Simulation summary

PdPt3S4 in #65 | HSEsol | ΔHf: -0.63 eV per atom
TcN in #44 | r2SCAN meta-GGA | ΔHf: -0.06 eV per atom
PbVO3 in #129 | r2SCAN meta-GGA | ΔHf: -1.99 eV per atom
Cs2NaCmBr6 in Fm-3m | r²SCAN+rVV10 | ΔHf: -2.05 eV per atom
C14 ZrMn2 in #194 | BEEF-vdW | ΔHf: -0.20 eV per atom [experimental value: formation enthalpy = -66.6 kJ/mol (high-temperature drop calorimetry)]
K2Ag2F9 in C2/m | r²SCAN+rVV10 | ΔHf: -1.75 eV per atom
Rb2AgTaS4 in #70 | DFT (PBE) | ΔHf: -1.07 eV per atom
ZrNiPb in F-43m | DFT (PBE) | ΔHf: -0.40 eV per atom